Computed values

Task: estimate the DFT-r2SCAN result for the sodium gallium fluoride NaGaF4 in C2/m, no. 12.
Answer: calculated direct band gap 6.43 eV

Task: estimate the DFT-HSE06 result for marcasite-type As2Ru in Pnnm, no. 58.
Answer: calculated direct band gap 1.57 eV

Task: estimate the DFT-r2SCAN result for AsO25Ta9 in I-4, no. 82.
Answer: calculated direct band gap 3.38 eV

Q: What does DFT-HSE06 give for Cl2Mo2S in Cmcm, no. 63?
A: The calculated direct band gap is 1.86 eV.

Q: What does DFT-r2SCAN give for MgAl2GeAs4 in I-4?
A: The calculated direct band gap is 1.05 eV.

Q: What does r2SCAN+rVV10 give for the lead titanium oxide Pb3Ti7O20 in Cmmm, no. 65?
A: The calculated direct band gap is 1.21 eV.

Task: estimate the DFT-HSE06 result for CuInSSe in I212121, no. 24.
Answer: calculated direct band gap 1.01 eV
When CuInSSe (alloy, I-42d) is measured, the band gap is 1.2 eV.

Q: What does DFT-HSE06 give for the sodium rhenium nitride NaReN2 in P63/mmc, no. 194?
A: The calculated direct band gap is 2.62 eV.

Task: estimate the DFT-HSE06 result for CoAl3O6 in R-3.
Answer: calculated direct band gap 4.85 eV

Task: estimate the DFT-HSE06 result for NNa3O4 in Pmn21, no. 31.
Answer: calculated direct band gap 5.38 eV

Q: What does DFT-HSE06 give for B3NdO6 in C2/c, no. 15 (remark: 4f levels left out)?
A: The calculated direct band gap is 7.45 eV.

Q: What does DFT-HSE06 give for K2Sn2O3 in I213?
A: The calculated direct band gap is 1.89 eV.